MACE-MPA-0 (machine-learned potential) gives cubic Ba4Se3S (No. 221) a shear modulus (Hill average) of 23.91 GPa, a Young's modulus (Hill average) of 60.37 GPa, an elastic constant C11 of 87.34 GPa, an elastic constant C12 of 19.84 GPa, an elastic constant C44 of 18.93 GPa and a Poisson's ratio (Hill average) of 0.262. In the lab, MoSi2 (I4/mmm) shows a shear modulus of 191 GPa. In the lab, MoSi2 (tetragonal, I4/mmm) shows a Young's modulus of 388.6 GPa (sample density 6.041 g/cm3, about 97% dense). MACE-MPA-0 (machine-learned potential) predicts that C40 MoSi2 has a shear modulus (Hill average) of 173.8 GPa, a Young's modulus (Hill average) of 426.8 GPa, an elastic constant C11 of 482.2 GPa, an elastic constant C12 of 109.2 GPa, an elastic constant C13 of 168.5 GPa and an elastic constant C33 of 499.9 GPa. PET-OMat-S (machine-learned potential) predicts that rhombohedral YAlO3 (No. 167) (remark: doubtful: the cell is unstable against strain in DFT) has a shear modulus (Hill average) of 41.68 GPa, a Young's modulus (Hill average) of 116.6 GPa, an elastic constant C11 of 266.6 GPa, an elastic constant C12 of 251.1 GPa, an elastic constant C13 of 87.92 GPa and an elastic constant C33 of 347.2 GPa. MACE-MPA-0 (machine-learned potential) gives orthorhombic NbVN2 (No. 51) a shear modulus (Hill average) of 138.8 GPa and a Young's modulus (Hill average) of 359.1 GPa. Experiment gives Se (P3121) a shear modulus of 6.46 GPa (gray), a Young's modulus of 23.4 GPa (trigonal, isotropic value calculated from elastic data), a C11 of 18.7 GPa (hexagonal, single crystal, 300 K), a C12 of 7.1 GPa (hexagonal, single crystal, 300 K) and a C13 of 26.2 GPa (hexagonal, single crystal, 300 K). PBE+D3 gives trigonal Se (No. 152) a shear modulus (Hill average) of 14.40 GPa, a Young's modulus (Hill average) of 34.67 GPa, an elastic constant C11 of 23.79 GPa, an elastic constant C12 of 6.27 GPa and an elastic constant C13 of 17.40 GPa. In experiments on unstrained TlBr (CsCl type, Pm-3m), the shear modulus is 8.79 GPa (single crystal, 300 K, Hill average of single-crystal constants, ultrasonic pulse). In experiments on unstrained TlBr (Pm-3m), the Young's modulus is 23 GPa. PBE+SOC gives rocksalt TlBr (fixed TlCl cell) a shear modulus (Hill average) of 7.38 GPa, a Young's modulus (Hill average) of 20.30 GPa, an elastic constant C11 of 61.16 GPa, an elastic constant C12 of 10.15 GPa and an elastic constant C44 of 2.09 GPa. Experimentally, GaAs (F-43m) has a shear modulus of 46.6 GPa and a Young's modulus of 117 GPa. PET-OMat-S (machine-learned potential) gives wurtzite GaAs a shear modulus (Hill average) of 37.88 GPa, a Young's modulus (Hill average) of 93.27 GPa and an energy relative to the zinc blende structure of 3.94 meV/atom. r2SCAN+D3(BJ) gives 1T-ZrSe2 (P-3m1) a shear modulus (Hill average) of 24.06 GPa, a Young's modulus (Hill average) of 58.54 GPa, an energy relative to the P21/c structure of -87.73 meV/atom and a Poisson's ratio (Hill average) of 0.216. PBE+D3(BJ) predicts that tetragonal RbGeBr2I (No. 123) has a shear modulus (Hill average) of 13.33 GPa, a Young's modulus (Hill average) of 33.80 GPa, an elastic constant C11 of 54.87 GPa, an elastic constant C12 of 12.22 GPa and an elastic constant C13 of 7.48 GPa. When ZnSe (F-43m) is measured, the shear modulus is 29.1 GPa and the Young's modulus is 71 GPa (polycrystal). MACE-MPA-0 (machine-learned potential) predicts that wurtzite ZnSe (P63mc) has a shear modulus (Hill average) of 25.91 GPa, a Young's modulus (Hill average) of 67.78 GPa, an elastic constant C11 of 95.74 GPa, an elastic constant C12 of 46.48 GPa, an elastic constant C13 of 33.33 GPa and an elastic constant C33 of 111.5 GPa. GFN1-xTB (tight binding) gives monoclinic Ti4NbN5 (No. 12) a shear modulus (Hill average) of 123.2 GPa, a Young's modulus (Hill average) of 315.4 GPa, a Poisson's ratio (Hill average) of 0.280, a longitudinal speed of sound in a polycrystal of 7.655 km/s, a transverse speed of sound in a polycrystal of 4.233 km/s and an elastic Debye temperature of 686.5 K. PET-OMat-S (machine-learned potential) predicts that rhombohedral Y2Pd2BiSb (No. 160) has a shear modulus (Hill average) of 41.31 GPa, a Young's modulus (Hill average) of 106.2 GPa, an elastic constant C11 of 139.6 GPa, an elastic constant C12 of 55.24 GPa, an elastic constant C13 of 52.24 GPa and an elastic constant C33 of 142.4 GPa. MACE-MPA-0+D3(BJ) (machine-learned potential) gives GeSn3S5Se3 (Pm) a shear modulus (Hill average) of 20.77 GPa, a Young's modulus (Hill average) of 51.95 GPa and a Poisson's ratio (Hill average) of 0.251. MACE-MPA-0 (machine-learned potential) gives MgZn2Se3 (P3m1) a shear modulus (Hill average) of 22.12 GPa, a Young's modulus (Hill average) of 58.19 GPa, an elastic constant C11 of 88.96 GPa, an elastic constant C12 of 37.64 GPa, an elastic constant C13 of 30.70 GPa and an elastic constant C33 of 96.24 GPa. GGA-PBE gives cubic ZnAl2Se4 (No. 227) a shear modulus (Hill average) of 34.35 GPa, a Young's modulus (Hill average) of 88.02 GPa, an elastic constant C11 of 92.75 GPa, an elastic constant C12 of 54.29 GPa and an elastic constant C44 of 50.62 GPa. Measurements on CdSe (P63mc) find a shear modulus of 15 GPa (polycrystal, 298 K), a Young's modulus of 42 GPa, a C11 of 70.46 GPa (hexagonal, single crystal, 298 K), a C12 of 45.2 GPa (hexagonal, single crystal, constant electric field), a C13 of 38.9 GPa and a C33 of 83.6 GPa (single crystal, 298 K). r2SCAN+SOC gives wurtzite CdSe a shear modulus (Hill average) of 14.91 GPa, a Young's modulus (Hill average) of 40.78 GPa, an elastic constant C11 of 72.36 GPa, an elastic constant C12 of 44.04 GPa, an elastic constant C13 of 37.16 GPa and an elastic constant C33 of 81.64 GPa.